compound, space group, system, observed, theory, calculated smallest direct gap [eV]
ZnCdS₂, P4̄m2, -, -, WC, 1.355
wurtzite boron nitride, -, "+1.5% (0001) biaxial strain, out-of-plane dimension fixed", "BN (hexagonal (layered), P63/mmc): smallest direct gap = 6.42 eV (film, 300 K, photocurrent excitation spectroscopy)", DFT (PBEsol), 8.032
In₃Ru, P4₂/mnm, -, -, DFT (r2SCAN), 0.774
Al₃AsSb₂, Imm2, -, -, DFT (PBE), 1.013
cubic Ba2BiTaO6, Fm-3m, "+2% uniaxial strain along [001], other dimensions held", "Ba2BiTaO6 (R-3): band gap = 3.2 eV (film, 40 nm, optical absorption)", HSE06@PBE, 3.854
TiGeO₄, Cmmm, +1% isotropic strain within the (010) plane, -, GW (G0W0@PBE), 2.779
yttrium tantalate, I4̄m2, -, "YTaO4 (C2/c): optical gap = 5.0 eV (single crystal, absorption edge from Tauc plots of polarized transmittance)", PBE0, 5.257
Sb4SeTe5, P1, +1% biaxial strain in the (010) plane, -, hybrid DFT (HSE06), 0.405
NbLi₅O₅, C2/m, -, -, HSE06@PBE, 5.215
Ga₃InCdMgO₈, R3m, -, -, HSE06@PBE, 3.492
zinc-blende ZnS, F-43m, -, "band gap = 3.68 eV (zincblende, 300 K)", HSE06@PBE, 3.395
GeSi₄, R3m, applied [112̄0]–[11̄00] shear of +3.38%, -, DFT (PBEsol), 1.044